Calculated properties

formula, symmetry, system, functional, remark, result, observed
intermetallic TiMoRu6, "P4/mmm, No. 123", -, GGA-PBEsol, -, bulk modulus B 297 GPa, -
Mg2CdS2Se, "Cmc2_1, No. 36", -, PET-OMat-S (machine-learned potential), -, min. optical phonon freq. at Γ (imag. as negative) 50.69 1/cm, -
silica (SiO2), "C2, No. 5", -2.4% biaxial strain in the (010) plane, DFT-LDA, -, atomic volume 13 Å³ per atom, unstrained SiO2 (P3221): volume 12.57 Å³/atom (diffraction)
TaCuAg, P4/nmm, -, PET-OMat-S (machine-learned potential), -, atomic volume 16 Å³ per atom, -
TaTiNb4Si4, P4/m, -, SevenNet-0 (machine-learned potential), without LO-TO splitting, ω_max(Γ) 395 1/cm, -
brownmillerite Sr2In2O5, "Ima2, No. 46", -2.4% biaxial strain in the (100) plane, r²SCAN, without LO-TO splitting, ω_max(Γ) 756 1/cm, -
intermetallic TiW, "I4/mmm, No. 139", -, HSE, -, calculated band gap 0.0 eV, -
intermetallic PtPd2Ga, "P4/mmm, No. 123", -, GGA-PBEsol, -, calculated band gap 0.0 eV, -